Simulation summary

DFT-PBEsol gives TaNbO5 (Pm) (-1% uniaxial strain along [001]) a hole mass (harmonic mean over directions) of 1.855 m_e.

DFT-PBEsol predicts that indium orthovanadate (I4_1/a, no. 88) (uniaxial strain ε = +0.75% along [110]) has a lattice constant c of 10.87 Å, a density of 5.817 g/cm³, a mean distance to the nearest neighbour of 1.816 Å, a shortest distance from V to its first shell of neighbours of 1.729 Å, a longest distance from V to its first shell of neighbours of 1.738 Å and a mean transverse strain of -0.331 %. Experiment gives unstrained InVO4 (phase not stated) a density of 4.61 g/cm³ (crystalline phase).

SevenNet-0 (machine-learned potential) predicts that RuNaBa2O6 (Fm-3m, no. 225) has a bulk modulus of 77 GPa.

PET-OMat-S (machine-learned potential) predicts that V3C2F (P-4m2) (+1.2% biaxial strain in the (001) plane) has a volume of 11.2 Å³ per atom.

DFT-PBEsol predicts that a nanosheet of TaHf2S2Se4 (both in-plane lattice constants changed by +0.75%) has a density of states within about 0.2 eV of the Fermi level of 0.315 states/eV per atom, an energy relative to the unstrained cell of 1.198 meV/atom and a mean in-plane stress, positive in tension of 0.702 N/m.

DFT-PBE gives hcp iridium (P6_3/mmc, no. 194) (under biaxial strain of -2% in the (0001) plane) a strain normal to the (0001) plane of 1.762 %.

DFT-PBE gives Al2Ga3As4Sb (R3m, no. 160) an energy of formation of -0.34 eV per atom.

r2SCAN+D3(BJ) gives SnZrSe4 (P-3m1, no. 164) a density of 5.616 g/cm³, a mean distance to the nearest neighbour of 2.700 Å, a lattice constant a of 3.806 Å, a lattice constant c of 12.39 Å and a mean distance from the Se site to its 3 nearest neighbours of 2.700 Å.

PET-OMat-S (machine-learned potential) gives lithium aluminum ditelluride (R3m, no. 160) a bulk modulus of 26 GPa.

DFT-PBEsol predicts that Os2ThSi2 (I4/mmm, no. 139) (remark: without LO-TO splitting) has a top optical phonon of 398 cm⁻¹.

DFT-PBEsol predicts that MoTaV2S8 (P-6m2, no. 187) (under biaxial strain of +1.5% in the (0001) plane) has a net moment of 0.14 μB per atom.

DFT-PBE gives NiCoSi4 (P4/mmm, no. 123) a density of states within about 0.2 eV of the Fermi level of 0.202 states/eV per atom.

HSE06@PBE gives MgNaP (P6_3mc, no. 186) a calculated smallest direct gap of 1.684 eV.

DFT-r2SCAN predicts that InGaSe2 (I222) (+2.4% biaxial strain in the (001) plane) has a lattice constant a of 6.716 Å, a lattice constant b of 8.131 Å, a lattice constant c of 7.881 Å, a density of 5.286 g/cm³, a mean distance to the nearest neighbour of 2.694 Å and a shortest distance from Ga to its first shell of neighbours of 2.448 Å.

DFT-PBE predicts that GaInSc2N4 (I4/mmm, no. 139) (+3% (001) biaxial strain, out-of-plane dimension fixed) (remark: doubtful: the gap is so narrow that the bands may be crossed or inverted) has a calculated band gap of 0.02 eV.

DFT-PBE gives Hg3S2Se (Cm, no. 8) a volume of 28.3 Å³ per atom.

DFT-r2SCAN predicts that HgW6SiSe6 (P-6, no. 174) has a calculated band gap of 0.00 eV.

rev-vdW-DF2 predicts that AlB2N3 (Cmcm, no. 63) (at 4 gigapascals) has a longest distance from Al to its first shell of neighbours of 1.816 Å and a change in volume of -8.271 %.

DFT-PBEsol predicts that Ti6WTaC8 (P2/m, no. 10) (-2.25% strain along [010], no Poisson relaxation) has a mean distance to the nearest neighbour of 2.131 Å, a shortest distance from C to its first shell of neighbours of 2.117 Å and a longest distance from C to its first shell of neighbours of 2.185 Å.

DFT-PBE gives Co6LiB4 (P-6m2, no. 187) a net moment of 0.12 μB per atom.

DFT-r2SCAN predicts that AgFeC2O6 (R-3) (-3% uniaxial strain along [0001]) (remark: not the ground state) has a largest spin moment on one atom of 3.969 μB.

DFT-PBE predicts that MoW3Si8 (C2/m, no. 12) has a density of states within about 0.4 eV of the Fermi level of 0.124 states/eV per atom.

DFT-PBE gives hafnium(III) nitride (P6_3/mmc, no. 194) (-3% (0001) biaxial strain, out-of-plane dimension fixed) (remark: without LO-TO splitting) a top optical phonon of 678 cm⁻¹.

PW91 gives nickel monoboride (Cmcm, no. 63) a density of states at the Fermi level of 0.279 states/eV per atom and a mean Fermi velocity of 4.708 10⁵ m/s.

DFT (LDA) gives HgCd2F6 (Immm, no. 71) (remark: doubtful) a calculated band gap of 1.73 eV.

DFT-PBE gives Ti3CN2 (P-3m1, no. 164) a density of states within about 0.2 eV of the Fermi level of 0.396 states/eV per atom.

DFT-PBEsol predicts that W7Nb (P2/m, no. 10) has a volume of 15.9 Å³ per atom.

rigid-ion Morse (force field) gives strontium titanium trioxide (P4/mbm, no. 127) (under biaxial strain of -1.6% in the (110) plane) a volume of 11.9 Å³ per atom. Measurements on unstrained SrTiO3 (Pm-3m) find a volume of 11.85 Å³/atom (diffraction).

DFT (LDA) gives In2Si3O9 (P6_3/mcm, no. 193) a volume of 12.1 Å³ per atom.

DFT (LDA) predicts that ScGa3Al4N8 (Cm) (remark: doubtful: it includes the strain energy of another functional's geometry) has an energy of formation of -1.40 eV per atom.

MACE-MPA-0 (machine-learned potential) predicts that cubic antiperovskite PbCa3O (uniaxial strain ε = +1% along [110]) has a volume of 23.8 Å³ per atom. When unstrained PbCa3O (Pm-3m) is measured, the volume is 22.77 Å³/atom (diffraction).

DFT-PBE gives cubic gallium mononitride a volume of 11.8 Å³ per atom. As measured, GaN (P63mc) has a volume of 11.52 Å³/atom (diffraction).